Computed values

Crystal, Space group, Case, measured, Functional, Remark, Workfunction [eV]
bismuth telluride (Bi₂Te₃), -, "antimony at the tellurium position (SbTe) (6-fold site) in a sheet, 1 in 21", -, WC, -, 5.31
CaAg, Cmcm, "(100) surface, 6.1 Å film", -, vdW-DF-C09, -, 2.54
B20 cobalt monosilicide, -, "(001) surface, 4.4 Å film", CoSi (P213): work function = 4.87 eV (polycrystal), GGA-PBEsol, -, 4.71
YScN₂, P4/nmm, "(100) surface, 5.0 Å film", -, GGA-PBE, -, 3.06
delafossite PdCoO2, R-3m, "(11-20) surface, 4.2 Å film", "PdCoO2 (R-3m): work function = 7.8 eV (single crystal, (0001) face, scanning tunnelling microscopy)", GGA-PBEsol, -, 4.73
PdAu₄, C2/m, "(001) surface, 12.0 Å film", -, GGA-PBEsol, -, 5.17
molybdenum (Mo), -, "(110) surface, 15.7 Å film", work function = 4.95 eV ((110) face), GGA-PBE, -, 4.57
TaSiAs, P4/nmm, "(100) surface, 5.2 Å film", -, GGA-PBE, -, 4.46
ordered Hf₀.₅Zr₀.₅C, R-3m, "(10-10) surface, 4.7 Å film", -, GGA-PBEsol, -, 3.91
carbon (C), R-3m, "two-dimensional structure, 1 layer", "C (graphene, P63/mmc): work function = 4.6 eV (monolayer)", r²SCAN+rVV10, doubtful, 4.28
TiMoGe₂Si₂, F222, "(110) surface, 4.2 Å film", -, DFT-LDA, -, 4.87
titanium monosilicide (TiSi), -, "(010)-oriented film, about 8 Å thick, with Ta for the outermost Ti", -, SCAN, -, 3.96
BaAgO2, -, "(001) film, about 9 Å thick (on the ordered crystal's own axes), with Rb for the outermost Ba", -, r2SCAN meta-GGA, -, 4.74
LuTiN2, P4/mmm, "(110) surface, 8.9 Å film", -, GGA-PBE, -, 2.20
PtGe2, Pnnm, "(010) surface, 9.3 Å film", -, GGA-PBEsol, -, 4.73
Zr₂Sn₂S₄Te₃Se, -, two-dimensional structure, -, HSE03, doubtful: this k-mesh is coarse for a metal, 5.13
hcp nickel, -, "(0001) surface, 8.0 Å film", "Ni (fcc, Fm-3m): work function = 5 eV (photoelectric)", GGA-PBE, -, 5.15
ordered PbS₀.₈Se₀.₂, Immm, "(100) surface, 6.4 Å film", -, GGA-PBE, -, 4.33
ordered Hf₀.₅Zr₀.₅N, P4/mmm, "(110) surface, 9.0 Å film", -, DFT-LDA, -, 2.29
MoReS3Se, Pm, "sheet, 2 layers", -, GGA-PBE, doubtful, 4.53
TiIn, P4/mmm, "(110) surface, 6.3 Å film", -, GGA-PBEsol, -, 4.19
TiGeSi, C2/c, "(010) surface, 8.3 Å film", -, r2SCAN meta-GGA, -, 4.52
BaPd₂SbBi, Pmm2, "(010) surface, 12.2 Å film", -, GGA-PBEsol, -, 3.51
AuCuSn2, P-6m2, "(11-20) surface, 4.3 Å film", -, GGA-PBE, -, 4.27
LiB2C4, Amm2, "(010) surface, 11.8 Å film", -, GGA-PBEsol, -, 5.94
CoNiSi2, P21, "(001) surface, 17.9 Å film", -, optB86b-vdW, -, 4.93
alpha-titanium, -, "(0001) surface, 13.8 Å film", "work function = 4.45 eV (hcp, (0001) face)", PW91, -, 3.92
TiPtSi₂, Pmn2₁, "(100) surface, 4.0 Å film", -, GGA-PBE, -, 4.62
HfSnO4, Cmmm, "(010) surface, 3.5 Å film", -, GGA-PBE, -, 5.88
orthorhombic lanthanum rhodate, -, "(100) surface, 5.7 Å film", -, DFT-LDA, -, 4.17
Sr-122 (SrFe₂As₂), I4/mmm, "(101) surface, 7.4 Å film", -, GGA-PBEsol, -, 3.48
ordered W₀.₆Mo₀.₄, C2/m, "(001) surface, 10.0 Å film", -, PW91, -, 3.88